Compound & Space group & Theory & Mean atomic volume [Å^3/atom] & measured \\
\hline
wolframite-type gallium tantalate & P2/c, #13 & hybrid DFT (HSE06) & 10.6 & - \\
NOZn2Zr4 & Amm2, #38 & hybrid DFT (HSE06) & 15.5 & - \\
S5Sc8Se6Te & P2/m, #10 & MACE-MPA-0+D3(BJ) (machine-learned potential) & 22.5 & - \\
Al3BN2P2 & P3m1, #156 & DFT (r2SCAN) & 13.1 & - \\
Ag8Pt & I4/mmm, #139 & DFT (r2SCAN) & 17.0 & - \\
CaSnZn & P63mc, #186 & DFT (r2SCAN) & 23.6 & volume 23.86 Å³/atom (diffraction) \\
BaSrAg8Zn2 & P-6m2 & MACE-MPA-0 (machine-learned potential) & 22.7 & - \\
Fe2PdTi3 & P4/mmm, #123 & DFT (r2SCAN) & 13.6 & - \\
Cu4NiRh & P4/mmm, #123 & MACE-MPA-0 (machine-learned potential) & 12.3 & - \\
Co6FeGa3 & P21/m, #11 & DFT (r2SCAN) & 11.6 & - \\
Nb2Te3 & C2/m, #12 & PET-OMAD-S (machine-learned potential) & 23.8 & - \\
NbW5Mo4 & P4/mmm & r²SCAN+SOC & 16.0 & - \\
S4SnW & Pmmn, #59 & rVV10 & 21.9 & - \\
AsGa3In3P5 & Pm, #6 & DFT-PBEsol & 24.3 & - \\
CsLiCu2Br4 & I222 & PET-OMat-S+D3(BJ) (machine-learned potential) & 30.5 & - \\
Cu5Zn4In & P4/mmm & DFT-PBEsol & 13.1 & - \\
CS2Se3Y6 & C2/m, #12 & DFT-PBEsol & 21.0 & - \\
Cs2SSr2Te2 & C2/m, #12 & DFT-PBEsol & 44.5 & - \\
InO3Rh perovskite & - & SevenNet-l3i5+D3(BJ) (machine-learned potential) & 11.4 & - \\
Co3Ir3Nb2 & Amm2, #38 & PET-OMat-S (machine-learned potential) & 13.9 & - \\
CoRh4 & R-3m, #166 & DFT-PBEsol & 13.0 & - \\
N3YZr2 & P-3m1, #164 & DFT-PBEsol & 12.5 & - \\
BaCoO3 & Cmcm & CHGNet 0.3.0 (machine-learned potential) & 15.6 & BaCoO3 (P-6m2): volume 13.11 Å³/atom (diffraction) \\
Ba4CuPdZn2 & P-6m2, #187 & DFT-PBEsol & 35.5 & - \\
L12 Fe3Ni & - & DFT-PBEsol & 10.6 & - \\
B5N4P & Imm2 & DFT-PBEsol & 6.9 & - \\
Ge2S4SiSnTe4 & P2, #3 & DFT-PBEsol & 29.4 & - \\
P8Sc3Y5 & R-3m, #166 & hybrid DFT (HSE06) & 21.2 & - \\
C7Cr3Mo3N5W6 & P1, #1 & PET-OMat-S (machine-learned potential) & 9.9 & - \\
In2NbO8P & Amm2, #38 & PET-MAD-S 1.6+D3(BJ) (machine-learned potential) & 13.1 & - \\
Rb2CaZn2Se3S & Cm & SevenNet-0 (machine-learned potential) & 28.3 & - \\
CuMoTi6 & I4/mmm, #139 & DFT (r2SCAN) & 16.1 & - \\